Rh2Pt (space group I4/mmm), neutral Rh-site vacancy, calculated in a cell of 27 atoms
functional: MS1
average DOS within approximately ±0.4 eV of the Fermi level: 1.281 states/eV per atom

Mg2AgGeTe4 (space group I-42m), neutral Mg self-interstitial, calculated in a cell of 32 atoms
functional: DFT-PBEsol
average DOS within approximately ±0.4 eV of the Fermi level: 0.177 states/eV per atom

Pt6Cu5As (space group Immm)
functional: DFT-r2SCAN
average DOS within approximately ±0.4 eV of the Fermi level: 0.437 states/eV per atom

VCo3 (space group Pm-3m), Bi substituting for V, 1 in 8
functional: r2SCAN+SOC
average DOS within approximately ±0.4 eV of the Fermi level: 0.874 states/eV per atom

PtNi12Sb3 (space group P4/mmm), Co-on-Ni substitution (site 5 of 5), with 4.17% cobalt
functional: DFT-r2SCAN
remark: doubtful: the cells may be in different spin or electronic states, so their differences needn't come from the stated change
average DOS within approximately ±0.4 eV of the Fermi level: 0.893 states/eV per atom

Ta4Cr3 (space group P6/mmm), neutral Ta-site vacancy (14-fold site), calculated in a cell of 28 atoms
functional: DFT-r2SCAN
average DOS within approximately ±0.4 eV of the Fermi level: 0.820 states/eV per atom

Ti2MoNi (space group Fm-3m)
functional: MS-PBEl
average DOS within approximately ±0.4 eV of the Fermi level: 0.616 states/eV per atom

Fe13Ge3 (space group Pm-3m)
functional: DFT-r2SCAN
average DOS within approximately ±0.4 eV of the Fermi level: 0.643 states/eV per atom
degree of spin polarisation around EF: -43.53 %
largest on-site spin moment: 2.873 μB

TiAl3-type VPd3, In-on-Pd substitution (site 2 of 2), sublattice concentration 1/24
functional: DFT-PBEsol
average DOS within approximately ±0.4 eV of the Fermi level: 0.853 states/eV per atom
degree of spin polarisation around EF: 30.36 %
largest on-site spin moment: 0.682 μB

SrPd2Bi (space group R-3m)
functional: r2SCAN+SOC
remark: doubtful
average DOS within approximately ±0.4 eV of the Fermi level: 0.460 states/eV per atom

NbRuPt2 (space group P4/mmm), Cu-on-Pt substitution, with 25% copper
functional: DFT-HSE06
average DOS within approximately ±0.4 eV of the Fermi level: 0.307 states/eV per atom

NiCu4Al2 (space group R3m), Pd-on-Cu substitution (site 1 of 4), with 25% palladium
functional: DFT-r2SCAN
average DOS within approximately ±0.4 eV of the Fermi level: 0.430 states/eV per atom

Co4GaAl3 (space group Pmmm), Fe-on-Al substitution (site 2 of 2), sublattice concentration 1/12
functional: DFT-r2SCAN
remark: doubtful
average DOS within approximately ±0.4 eV of the Fermi level: 0.339 states/eV per atom
degree of spin polarisation around EF: 30.67 %
net μ_spin per cell: 6.841 μB
largest on-site spin moment: 3.100 μB

L12-ordered Au3Cu
functional: optB86b-vdW
average DOS within approximately ±0.4 eV of the Fermi level: 0.295 states/eV per atom

Zr3NiSi3 (space group C2/m)
functional: rMS-RPBEl
average DOS within approximately ±0.4 eV of the Fermi level: 0.478 states/eV per atom

CaCu6Si2 (space group P4/mmm), neutral Ca antisite on the Si site, calculated in a cell of 36 atoms
functional: DFT-r2SCAN
average DOS within approximately ±0.4 eV of the Fermi level: 0.320 states/eV per atom

CaCu2Ga3 (space group P6/mmm)
functional: DFT-PBEsol
average DOS within approximately ±0.4 eV of the Fermi level: 0.260 states/eV per atom

Mn4Ir7Ge6 (space group Im-3m)
functional: DFT-HSE06
remark: not the ground state
average DOS within approximately ±0.4 eV of the Fermi level: 0.257 states/eV per atom
degree of spin polarisation around EF: 53.68 %
largest on-site spin moment: 4.439 μB
experiment: ordered moment = 4.11 μB (for Mn, 10 K, neutron powder diffraction)

SnIn2GeP4 (space group Fmm2), neutral Ge vacancy, 32-atom cell
functional: DFT-PBEsol
average DOS within approximately ±0.4 eV of the Fermi level: 0.167 states/eV per atom

PtNi6Ge (space group P-6m2)
functional: DFT-HSE06
average DOS within approximately ±0.4 eV of the Fermi level: 0.417 states/eV per atom
degree of spin polarisation around EF: -38.24 %
largest on-site spin moment: 0.792 μB

Mo6PtNi (space group P4/mmm), neutral Ni-site vacancy, calculated in a cell of 32 atoms
functional: vdW-DF3-opt1
average DOS within approximately ±0.4 eV of the Fermi level: 0.916 states/eV per atom

Ta4Ir5Zn (space group P4/mmm), neutral Ir antisite on the Ta site (site 2 of 2), calculated in a cell of 40 atoms
functional: BEEF-vdW
average DOS within approximately ±0.4 eV of the Fermi level: 0.686 states/eV per atom

Sc3HfAl8 (space group R3m)
functional: r2SCAN+SOC
average DOS within approximately ±0.4 eV of the Fermi level: 0.455 states/eV per atom

LaNbPO (space group P4/nmm), S-on-O substitution, sublattice concentration 1/8
functional: DFT-PBEsol
average DOS within approximately ±0.4 eV of the Fermi level: 0.381 states/eV per atom